Computed values

Q: What does DFT-PBEsol give for Zn₄MgS₄Se [Cm, no. 8]?
A: The lattice constant a is 6.673 Å, the lattice constant b is 3.852 Å and the lattice constant c is 16.06 Å.

Q: What does DFT-PBEsol give for Ga₂In₂P₃Sb [Cmm2, no. 35]?
A: The lattice constant a is 8.175 Å, the lattice constant b is 8.248 Å and the lattice constant c is 5.856 Å.

Q: What does DFT-PBEsol give for chromic sulfide [R3̄, no. 148]?
A: The lattice constant a is 5.788 Å and the lattice constant c is 16.26 Å.
Experimentally, Cr2S3 (R-3) has a = 5.938, c = 16.675 Å (rhombohedral).

Task: estimate the DFT-r2SCAN result for HfZr3O8 [I-42m].
Answer: lattice constant a 5.081 Å, lattice constant c 10.43 Å, density 7.157 g/cm³ and mean distance to the nearest neighbour 2.064 Å

Q: What does DFT-r2SCAN give for C substituting for N (next to 4 In and 2 Y) in YIn3N4 [Pm-3m] (1 in 16)?
A: The lattice constant a is 4.742 Å, the mean distance from the doped site to its 6 nearest neighbours is 2.376 Å and the change in volume per atom is 0.629 %.

Task: estimate the DFT-PBE result for NiPtGeSi [Pm, no. 6].
Answer: lattice constant a 5.429 Å, lattice constant b 3.582 Å and lattice constant c 6.001 Å

Q: What does DFT-PBE give for an atomically thin sheet of BiInSe₃ (bismuth indium selenide) (biaxial strain ε_∥ = -0.8%)?
A: The lattice constant a is 4.068 Å and the height between the outermost atoms is 6.769 Å.

Q: What does r²SCAN+rVV10 give for Mo4S3Te5 [Cm]?
A: The lattice constant a is 28.25 Å, the lattice constant b is 3.397 Å and the lattice constant c is 5.870 Å.

Q: What does DFT-PBEsol give for intermetallic PdIr [R3̄m, no. 166]?
A: The lattice constant a is 2.725 Å, the lattice constant c is 26.62 Å, the density is 17.38 g/cm³, the mean distance to the nearest neighbour is 2.690 Å and the shortest distance between two atoms is 2.656 Å.

Q: What does DFT-PBE give for TiHf₂CN₂ [P3̄m1, no. 164]?
A: The lattice constant a is 3.185 Å and the lattice constant c is 7.725 Å.

Q: What does PBE+D3(BJ) give for a Cr-for-Mo substitution in ordered W₀.₅Mo₀.₅S₂ [P6̄m2, no. 187] (1-in-4 doping, with +3% equibiaxial strain parallel to (0001)) (remark: doubtful)?
A: The lattice constant a is 3.245 Å, the lattice constant c is 11.94 Å, the mean distance from the doped site to its 6 nearest neighbours is 2.347 Å and the change in volume per atom is -0.401 %.

Q: What does DFT-PBE give for Te substituting for I in TlI [Fm-3m] (1 in 16)?
A: The lattice constant a is 7.065 Å, the mean distance from the doped site to its 6 nearest neighbours is 3.358 Å and the change in volume per atom is -2.133 %.

Task: estimate the DFT-PBE result for Ga2AsSb [P3m1].
Answer: lattice constant a 4.221 Å, lattice constant c 6.958 Å, density 5.199 g/cm³, mean distance to the nearest neighbour 2.546 Å and shortest distance between two atoms 2.499 Å

Task: estimate the DFT-PBEsol result for orthorhombic ruthenium diboride.
Answer: lattice constant a 2.850 Å, lattice constant b 4.626 Å, lattice constant c 4.024 Å, density 7.681 g/cm³, mean distance to the nearest neighbour 1.930 Å and shortest distance between two atoms 1.815 Å
Measurements on it find a = 4.646, b = 2.866, c = 4.046 Å (orthorhombic, powder XRD, on the paper's own axes) and a density of 7.567 g/cm³ (X-ray).

Q: What does DFT-PBEsol give for a Pb-for-Al substitution in AlFe₂O₄ spinel (1 in every 4 substituted)?
A: The lattice constant a is 8.406 Å, the mean distance from the doped site to its 4 nearest neighbours is 2.140 Å and the change in volume per atom is 5.434 %.

Task: estimate the DFT-r2SCAN result for CaFCl [P6₃/mmc, no. 194].
Answer: lattice constant a 3.892 Å and lattice constant c 8.261 Å